{"compound": "Ca2ZnN2", "space_group": "I4/mmm", "method": "DFT (PBEsol)", "lowest zone-centre optic mode frequency (negative when imaginary) [cm-1]": 163.1, "average κL at 300 K [W/m·K]": 11.23, "in-plane (⊥ c) lattice thermal conductivity at 300 K [W/m·K]": 9.858, "lattice thermal conductivity κL along c at 300 K [W/m·K]": 13.96, "isotopically pure lattice thermal conductivity κ_pure at 300 K, averaged over x, y and z [W/m·K]": 11.96}
{"compound": "w-InN", "system": "uniaxial [11-20] strain of +1.2%", "method": "DFT (PBEsol)", "length of lattice vector a [Å]": 3.529, "c-axis lattice parameter [Å]": 5.687, "theoretical density [g/cm3]": 6.918, "average nearest-neighbour interatomic distance [Å]": 2.155, "minimum first-shell coordination distance d_min of In [Å]": 2.155, "distance from In to its farthest first-shell neighbor [Å]": 2.163, "measured": "unstrained InN (wurtzite, P63mc): a = 3.54 Å (298 K), density = 6810 kg/m³ (300 K)"}
{"compound": "LiZnP", "space_group": "F-43m", "method": "DFT (PBEsol)", "isotropic shear modulus μ (Hill approximation) [GPa]": 55.00, "polycrystalline Young's modulus (Hill) [GPa]": 130.9, "elastic constant C11 [GPa]": 135.3, "elastic constant C12 [GPa]": 37.82, "elastic constant C44 [GPa]": 59.61}
{"compound": "CsCl-type RuAl", "method": "DFT (PBEsol)", "mean atomic volume [Å³/atom]": 13.2, "measured": "volume = 13.39 Å³/atom (diffraction)"}
{"compound": "CaZn2As2", "space_group": "P-3m1", "method": "DFT (PBE)", "mean atomic volume [Å³/atom]": 21.4, "measured": "volume = 21.03 Å³/atom (diffraction)"}
{"compound": "CsCl-type PdIn", "method": "LAK", "computed VBM–CBM gap [eV]": 0.00, "measured": "band gap = 0 eV (B2, a metal, no gap)"}
{"compound": "ScAg4", "space_group": "I4/m", "method": "DFT (PBEsol)", "bulk modulus K [GPa]": 113}
{"compound": "ScGaAl2N4", "space_group": "P-42m", "system": "+3.6% biaxial strain in the (001) plane, other dimensions held", "method": "PW91", "elastic strain energy [meV/atom]": 32.56, "half-trace of the in-plane stress tensor (compression negative) [GPa]": 11.51}
{"compound": "4H-ZnS", "space_group": "P6_3mc", "system": "input structure in space group P63mc", "method": "DFT (PBEsol)", "bulk modulus K [GPa]": 79, "measured": "ZnS (cubic, F-43m): bulk modulus = 77.1 GPa"}
{"compound": "D022 NbAl3", "method": "PET-MAD-S 1.6 (machine-learned potential)", "mean atomic volume [Å³/atom]": 15.8}
{"compound": "ordered Cd0.5Zn0.5Se", "space_group": "P-4m2", "method": "r2SCAN meta-GGA", "E_f [eV/atom]": -0.79}
{"compound": "Mg3NF3", "space_group": "Pm-3m", "system": "+2.4% biaxial strain in the (111) plane", "method": "DFT (PBE)", "remark": "without LO-TO splitting", "highest phonon wavenumber at q = 0 (without LO–TO splitting) [cm-1]": 542}
{"compound": "berndtite (SnS2)", "space_group": "P-3m1", "system": "(0001) in-plane biaxial strain of +1.6%, no out-of-plane cell relaxation", "method": "PBE+D3(BJ)", "elastic strain energy [meV/atom]": 5.035, "half-trace of the in-plane stress tensor (compression negative) [GPa]": 2.357}
{"compound": "HfSiC2", "space_group": "P-4m2", "method": "LAK", "remark": "doubtful: the gap is so narrow that the bands may be inverted", "directionally averaged hole effective mass (harmonic mean) [mₑ]": 0.806}
{"compound": "Sc2BC2", "space_group": "I4/mmm", "method": "DFT (PBEsol)", "electrical resistivity at 300 K [μΩ-cm]": 18.1}
{"compound": "CaMg2Bi2", "space_group": "P-3m1", "method": "DFT (PBEsol)", "computed VBM–CBM gap [eV]": 0.51}
{"compound": "B2 TiRu", "system": "(110)-plane biaxial strain: +2%", "method": "DFT (PBE)", "mean atomic volume [Å³/atom]": 15.0, "measured": "unstrained TiRu (Pm-3m): volume = 14.47 Å³/atom (diffraction)"}
{"compound": "YBi2O4F", "space_group": "P4/mmm", "method": "DFT (PBE)", "remark": "doubtful", "directionally averaged hole effective mass (harmonic mean) [mₑ]": 1.054}
{"compound": "B3 BeTe", "system": "under uniaxial strain of +1% in the [111] direction, other dimensions fixed", "method": "TASK", "computed VBM–CBM gap [eV]": 3.02, "measured": "unstrained BeTe (zinc blende, F-43m): band gap = 2.8 eV (300 K, indirect, optical reflection)"}
{"compound": "B2AlN3", "space_group": "P3m1", "method": "DFT (PBEsol)", "bulk modulus K [GPa]": 288}
{"compound": "fluorite CaF2", "method": "DFT (PBEsol)", "Poisson's ratio νH in the Hill approximation": 0.291, "longitudinal sound speed in the polycrystalline material [km s⁻¹]": 6.629, "S-wave velocity of the polycrystalline material [km s⁻¹]": 3.599, "Debye temperature ΘD from the average sound velocity [K]": 505.1, "measured": "Poisson's ratio = 0.29 (cubic, polycrystal, 293 K), longitudinal speed of sound = 6.696 km/s (273.1 K, Hill average of single-crystal constants), transverse speed of sound = 3.659 km/s (fluorite, 298 K, Hill average of single-crystal constants, pulse ultrasonic), Debye temperature = 474 K (from Debye-type fit to thermal expansion)"}
{"compound": "yuanjiangite (AuSn)", "system": "P = 4 GPa", "method": "PBEsol+D3(BJ)", "computed VBM–CBM gap [eV]": 0.00, "measured": "AuSn (B8_1, P63/mmc) at ambient pressure: band gap = 0 eV (a metal, no gap)"}
{"compound": "cubic SrF2", "system": "(110) in-plane biaxial strain of +1.5%, no out-of-plane cell relaxation", "method": "DFT (PBEsol)", "remark": "doubtful", "directionally averaged hole effective mass (harmonic mean) [mₑ]": 2.168}
{"compound": "B1 PbTe", "system": "(001)-plane biaxial strain: +1%", "method": "DFT (PBEsol)", "remark": "without LO-TO splitting", "highest phonon wavenumber at q = 0 (without LO–TO splitting) [cm-1]": 46, "measured": "unstrained PbTe (rocksalt, Fm-3m): highest zone-centre phonon = 25.81 cm⁻¹ (single crystal, 100 K, inelastic neutron scattering)"}